Calculated properties

Within PBE, a (11-20)-cut slab of CdZnS2 (slab thickness of about 8 Å, indexed in the ordered cell, S atoms nearest the surface replaced with Te) is found to have a calculated Eg of 2.21 eV.

The (010) surface of TaNbAsP (Imm2, no. 44) (3.4-Å-thick slab) was studied in vdW-DF-cx, where its electron affinity equals 4.88 eV.

Within PBEsol, the (0001) surface of ScInO3 (R-3, no. 148) (19.2-Å-thick slab) is found to have an E_surf of 1.23 J m⁻².

An O atom occupying a N lattice site (ON) in willemite-II Si3N4 (site fraction 1/16) was studied in r2SCAN+D4 (remark: doubtful: it includes the strain energy of another functional's geometry), where its substitution energy equals 1.33 eV.

Within PBE, a Cu atom occupying a Ni lattice site (CuNi) (next to 4 Co, 4 Ni and 4 Sb) in Co3Ni3Sb2 (P4mm, no. 99) (Cu doping level: 16.7%) (remark: doubtful: the average over energy may be far from the value at the Fermi level itself, and can even change the other way) is found to have a DOS spin polarization near EF of -10.35 %.

When MoTe2 (1T' (monoclinic), P21/m) is measured, the work function is 4.5 eV (film, UPS). Within PBE+D3(BJ), an isolated sheet of 1T'-MoTe2 (3-layer-thick film) is found to have a vacuum work function of 4.46 eV.

Within MACE-MPA-0 (machine-learned potential), a Cd atom occupying an In lattice site (CdIn) (site 1 of 5) in In5AlSb6 (P1, no. 1) (site fraction 1/10) is found to have a substitution energy of 0.09 eV.

A neutral Ge vacancy (site 1 of 3) in SiGe3N4O2 (P1) (30-atom cell) was studied in HSE06@PBE, where its calculated ε(lowest unoccupied) − ε(highest occupied) equals 1.767 eV, its total spin magnetic moment of the cell equals 4 μ_B and its highest spin moment of any atom equals 0.388 μ_B.